Simulation summary

Compound, Symmetry, Case, Method, Remark, Result, measured
Na3Li3Cl4I2, P2/m, -, PBE, -, calculated Eg 3.13 eV, -
antifluorite Li2Se, Fm-3m, "(110) face, 12.8 Å film", HSE06@PBE, -, calculated Eg 4.00 eV, -
InLi3, Fm-3m, "(110) face, 7.0 Å film", r²SCAN, -, calculated Eg 0.00 eV, -
Hf2O8TiZr, P-42m, -, SevenNet-l3i5 (machine-learned potential), -, ΔEf -3.33 eV per atom, -
YB4, P4/mbm, "(100) surface, 14.0 Å film", PBE+D2, doubtful: it includes the strain energy of another functional's geometry, surface energy σ 3.15 J m-2, -
AlCo, -, "thin (110)-oriented layer, about 8 Å thick, with Fe for the outermost Al", RPBE, -, electron work function 4.80 eV, -
ordered W0.5Mo0.5Te2, Pmn21, "free-standing 2D crystal, 4 layers", PBE+D3(BJ), -, electron work function 4.38 eV, -
zinc-blende MgSe, -, "substitutional indium impurity at the magnesium site, 1 in 27", r2SCANh, -, calculated widest gap in the density of states around EF 2.557 eV; calculated occupied-unoccupied gap 0.183 eV; M_tot per cell 1 μB; maximum local spin moment 0.242 μB, "undoped MgSe (zinc blende, F-43m): band gap = 4.05 eV (300 K)"
HfMgO8Ta2, C2, "neutral vacancy on the tantalum sublattice (site 1 of 2), 24-atom cell, from the pure elements", PBE, -, defect formation enthalpy ΔHf 16.07 eV, -
CCr2NNb2, P4mm, "substitutional oxygen impurity at the nitrogen site, 1 in 4", PBEsol, -, lattice constant a 3.036 Å; unit cell dimension c 7.240 Å; average distance from the dopant site to its 6 nearest neighbors 2.197 Å; relative change in mean atomic volume 0.179 %, -
Li2N4NbTa, C2/m, "(010) face, 4.6 Å film", LDA, -, surface energy σ 2.80 J m-2, -
ordered Hg0.5Zn0.5Te, R3m, "(11-20) face, 6.7 Å film", PBEsol, -, ⟨dNN⟩ 2.639 Å; geometric slab thickness excluding atomic radii 5.007 Å; minimum interatomic distance 2.578 Å, -
Co2Hf, Fd-3m, "substitutional nickel impurity at the cobalt site, 1 in 16", PBEsol, -, DOS near EF (about ±0.4 eV) 1.234 states/eV per atom; spin polarization around the Fermi energy -20.10 %; maximum local spin moment 0.469 μB, -
Mo3Al, Immm, "(010) surface, 8.8 Å film", PBEsol, -, DOS near EF (about ±0.2 eV) 0.864 states/eV per atom, -
CdH2O2, -, "neutral vacancy on the oxygen sublattice in a sheet, 35-atom cell, from the pure elements", MACE-MPA-0 (machine-learned potential), -, defect formation enthalpy ΔHf 3.62 eV, -
AlBMg3S6, Pmn21, -, PBE0, -, calculated Eg 4.37 eV, -
InSbSeTe2, R3m, "free-standing 2D crystal, 2 layers", PET-MAD-S 1.6+D3(BJ) (machine-learned potential), -, cleaving energy 0.39 J m-2, -
Ge2Sb2Se2Te3, Cm, -, PBEsol, -, V/N 28.2 Å^3/atom, -
ordered Si0.5Ge0.5, P21, "substitutional gallium impurity at the silicon site (site 7 of 8), 1 in 16", r²SCAN, -, energy of substitution 0.32 eV, -
ordered PbSe0.2Te0.8, I4/mmm, "(110) face, 12.8 Å film", PBE, -, EA 3.57 eV, -
NaCl-type BrRb, -, "neutral vacancy on the bromine sublattice, 32-atom cell", r²SCAN, -, mean outward relaxation of the nearest neighbours around the defect 0.007 Å; maximum atomic displacement in the host lattice 0.007 Å, -
NbO2, P63/mmc, "free-standing 2D crystal, 1 layer", PBE, -, DOS near EF (about ±0.2 eV) 0.720 states/eV per atom, -
Al2GaIn3S3Se3, -, free-standing 2D crystal, r²SCAN, -, ⟨dNN⟩ 2.482 Å; thickness t measured between outermost atomic centres 4.989 Å; lattice constant a 6.609 Å; mean nearest-neighbour (NN) distance of gallium for a coordination number of 4 2.547 Å; mean nearest-neighbour (NN) distance of aluminum for a coordination number of 4 2.507 Å, -
Cu3Pt, Pm-3m, "(111) face, 6.5 Å film", PBE, doubtful, DOS near EF (about ±0.2 eV) 0.346 states/eV per atom, -
NbSe4W, P-6m2, "substitutional chlorine impurity at the selenium site (next to 3 Nb), 1 in 16", rVV10, -, lattice constant a 3.414 Å; unit cell dimension c 13.08 Å; average distance from the dopant site to its 3 nearest neighbors 2.610 Å; relative change in mean atomic volume -0.585 %, -
CrI3, -, free-standing 2D crystal, WC, doubtful: it includes the strain energy of another functional's geometry, ΔEf -0.62 eV per atom, -
Nb3Ir, Pm-3n, -, PBEsol, -, lattice constant a 5.111 Å; ρ 11.71 g/cm³; ⟨dNN⟩ 2.631 Å; mean nearest-neighbour (NN) distance of iridium for a coordination number of 12 2.857 Å, "a = 5.135 Å (experimental value quoted from ICSD 640833), density = 11.52 g/cm³"
Bi2Te3, R-3m, -, LDA, -, calculated Eg^dir 0.168 eV, smallest direct gap = 0.18 eV
bcc Fe, Im-3m, "substitutional molybdenum, 1 in 32", PBE, doubtful, lattice constant a 2.849 Å; average distance from the dopant site to its 8 nearest neighbors 2.495 Å; relative change in mean atomic volume 1.612 %, -
rutile TiO2, P42/mnm, "(110) surface, 16.2 Å film", r2SCANh, -, EA 5.31 eV, "TiO2 (rutile, P42/mnm): electron affinity = 4 eV"
K, -, "thin (001)-oriented layer, about 8 Å thick", PBE+SOC, -, calculated Eg 0.00 eV, -
S2Te2TiW, P-6m2, "neutral sulfur antisite on the tungsten site, 24-atom cell", PBE+D3(BJ), -, mean outward relaxation of the nearest neighbours around the defect 0.153 Å; maximum atomic displacement in the host lattice 0.287 Å, -